SOGGA gives ScAlN₂ (P4/nmm) (under an applied pressure of 4.5 GPa) (remark: without LO-TO splitting) a highest phonon wavenumber at q = 0 (without LO–TO splitting) of 784 cm^-1.
r²SCAN+D3(BJ) gives HfPt₂Se₅Te (P3m1) (-2.4% (0001) biaxial strain, out-of-plane dimension fixed) (remark: without LO-TO splitting) a highest phonon wavenumber at q = 0 (without LO–TO splitting) of 237 cm^-1.
PET-OMat-S (machine-learned potential) predicts that MgCdSc8Zr2 (I4/mmm) (+1.6% biaxial strain in the (110) plane) (remark: without LO-TO splitting) has a highest phonon wavenumber at q = 0 (without LO–TO splitting) of 235 cm^-1.
DFT (PBEsol) predicts that In₁₀PN (P2/m) (remark: doubtful: the cells may differ in a second way, such as a distortion that only some of them made, so their differences needn't come from the stated change; without LO-TO splitting) has a highest phonon wavenumber at q = 0 (without LO–TO splitting) of 342 cm^-1.
r2SCAN meta-GGA predicts that MgV₂O₆ (C2/m) (under uniaxial strain of -3.6% in the [100] direction) (remark: doubtful: a label or description may not fit the structure that was computed; without LO-TO splitting) has a highest phonon wavenumber at q = 0 (without LO–TO splitting) of 1008 cm^-1. Experiment gives unstrained MgV2O6 (C2/m) a highest zone-centre phonon of 925 cm⁻¹ (powder, Raman).
PET-MAD-S 1.6 (machine-learned potential) gives NiAuPb₂ (P3̄m1) (-3.6% (101̄0) biaxial strain, out-of-plane dimension fixed) (remark: without LO-TO splitting) a highest phonon wavenumber at q = 0 (without LO–TO splitting) of 249 cm^-1.
DFT (PBEsol) gives chalcopyrite AgTlSe₂ (-1.5% (100) biaxial strain) (remark: without LO-TO splitting) a highest phonon wavenumber at q = 0 (without LO–TO splitting) of 179 cm^-1.
r2SCAN meta-GGA gives MgZnTe₂ (Pmc2₁) (remark: without LO-TO splitting) a highest phonon wavenumber at q = 0 (without LO–TO splitting) of 260 cm^-1.